SrMgAl₄ (101̄0) (P6/mmm), 16.1 Å thick by HSE06 => density of states within about 0.2 eV of the Fermi level 0.503 states/eV per atom
La₂Rh₃Ni (R3̄m), Au-on-Rh substitution, substituted fraction x = 1/12 by HISS => density of states within about 0.4 eV of the Fermi level 0.482 states/eV per atom
Ba₂Zn₂SiSn (112̄0) (P6̄m2), 4.5 Å thick by r²SCAN => calculated smallest direct gap 0.725 eV
Co₂Ni, thin film exposing the (001) face, ~10 Å thick ({100} of the parent cubic lattice), outermost Co replaced by Ru by r²SCAN (remark: doubtful) => density of states within about 0.2 eV of the Fermi level 0.889 states/eV per atom, spin polarisation near the Fermi level -65.58 %
wurtzite-stannite MgCu₂SiS₄, Ga-on-Mg substitution, substituted fraction x = 1/4 by DD-r²SCANH (remark: doubtful) => calculated widest gap near the Fermi level 1.148 eV; vs experiment: undoped MgCu2SiS4 (Pmn21): band gap = 3.2 eV (powder, UV/Vis/NIR diffuse reflectance)
SrInClBr2 (P21/m) by PET-OMAD-S (machine-learned potential) => shear modulus (Hill average) 6.61 GPa, Young's modulus (Hill average) 17.37 GPa, Poisson's ratio (Hill average) 0.313, longitudinal speed of sound in a polycrystal 2.452 km/s, transverse speed of sound in a polycrystal 1.279 km/s, elastic Debye temperature 133.3 K
L12 Pd₃Cu (311), 11.5 Å thick by PBEsol => work function 4.98 eV
Mg₄Pt₂InAl (P6̄m2), Sn-on-In substitution, substituted fraction x = 1/4 by r²SCAN+SOC => substitution energy -0.18 eV
Sc₂MoMn (110) (P4mm), 8.5 Å thick by r²SCAN+rVV10 => surface energy 1.74 J/m2
tetragonal yttrium dicarbide by WC => density of states within about 0.4 eV of the Fermi level 0.266 states/eV per atom
CaScSe₂ (P4/mmm) by PBEsol => density of states within about 0.2 eV of the Fermi level 0.405 states/eV per atom, mean Fermi velocity 5.760 10⁵ m/s, shear modulus (Hill average) 44.20 GPa, Young's modulus (Hill average) 109.2 GPa, elastic constant C11 122.8 GPa, elastic constant C12 66.83 GPa
Sr₃Ti₂RuO₉ (Cmmm), vanadium-on-Ti substitution, substituted fraction x = 1/4 by r²SCAN+D3(BJ)-ATM (remark: doubtful) => density of states within about 0.4 eV of the Fermi level 0.125 states/eV per atom, spin polarisation near the Fermi level -78.21 %, net spin moment of the cell 3 μB, largest spin moment on one atom 1.122 μB
NaScIn₂Cl₆ (R3), neutral In self-interstitial, supercell size: 30 atoms by PBEsol (remark: doubtful) => net spin moment of the cell 0.333 μB, largest spin moment on one atom 0.049 μB
Ca₂HfPt₄Ga₃ (P4̄m2), neutral Pt vacancy (site 1 of 3), pure-element reservoirs, 30-atom supercell by PBEsol => formation energy 2.09 eV
Nb₂NiGe₂ (100) (C2/m), 17.1 Å thick by HSE06 => calculated band gap 0.00 eV
Cs₃ClBr₂ (101̄0) (P3̄m1), 4.3 Å thick by HISS => ionization energy 6.15 eV